| Compound | Symmetry | Case | Method | Remark | Highest zone-center phonon frequency [cm-1] | experiment |
|---|---|---|---|---|---|---|
| stannite Cu2CdSiTe4 | I-42m | at 2 GPa | PBEsol | without LO-TO splitting | 367 | - |
| zincblende cadmium monoxide | - | - | r2SCAN | without LO-TO splitting | 343 | CdO (rocksalt, Fm-3m): highest zone-centre phonon 262 cm⁻¹ (infrared measurements) |
| Cd₃Pd | Pm3̄m | uniaxially strained by +3% along [001] | vdW-DF2 | without LO-TO splitting | 134 | - |
| O₆PbSn₂Sr | P4/mmm | - | SevenNet-0 (machine-learned potential) | without LO-TO splitting | 696 | - |
| Cu4Zn4AsP3 | P-43m | - | PBE | without LO-TO splitting | 286 | - |
| Be₁₂Ni | I4/mmm | - | PBE | without LO-TO splitting | 872 | - |
| gallium monoselenide (GaSe) | - | 2D slab, strained +2% along both in-plane axes | PBEsol | without LO-TO splitting | 304 | - |
| Ge₂NbSi₂Ti | C2 | - | SevenNet-l3i5 (machine-learned potential) | without LO-TO splitting | 402 | - |
| CdMnTe₂ | P3m1 | - | PBEsol | not the ground state; without LO-TO splitting | 185 | - |
| ordered Hf₀.₅Zr₀.₅Si₂ | F222 | - | PET-OMat-S (machine-learned potential) | without LO-TO splitting | 353 | - |
| TlBiSe2 | R-3m | - | PBEsol | without LO-TO splitting | 144 | - |
| CsCl-type CdSr | - | - | r2SCAN | without LO-TO splitting | 102 | - |
| ordered Zr₀.₅Ti₀.₅Se₂ | - | 2D slab, strained +0.8% along both in-plane axes | GFN1-xTB (tight binding) | without LO-TO splitting | 234 | - |
| GeIr₆Si₂ | P6̄2m | - | MACE-MPA-0 (machine-learned potential) | without LO-TO splitting | 425 | - |
| InLiO₆Sn₂ | Pmm2 | - | MACE-MPA-0+D3(BJ) (machine-learned potential) | without LO-TO splitting | 697 | - |
| ordered BaZr₀.₅Ti₀.₅O₃ | Fm3̄m | uniaxially strained by +0.5% along [110] | rigid-ion Morse (force field) | without LO-TO splitting | 853 | - |
| Zr2Ta2WRe | C2/m | - | SevenNet-l3i5 (machine-learned potential) | without LO-TO splitting | 223 | - |
| Heusler Co₂FeGe | - | - | PBE | without LO-TO splitting | 239 | - |
| ordered Cd₀.₅Zn₀.₅S | P6₃mc | -1% (101̄0) biaxial strain | PBEsol | without LO-TO splitting | 343 | - |
| ZrMoN2 | P-6m2 | - | PET-OMAD-S (machine-learned potential) | without LO-TO splitting | 575 | - |
| ordered CuAl₀.₅Ga₀.₅S₂ | I4̄ | -3% (001) biaxial strain, out-of-plane dimension fixed | PBE | without LO-TO splitting | 456 | - |
| ordered Ge₀.₇₅Si₀.₂₅ | R3m | -3% (101̄0) biaxial strain | r2SCAN | without LO-TO splitting | 429 | - |
| Pb2SSe | C2/m | - | PET-MAD-S 1.6 (machine-learned potential) | without LO-TO splitting | 202 | - |
| AsGa₃P₂ | P3m1 | cell parameters taken from In₃P₂As | LDA | without LO-TO splitting | 287 | - |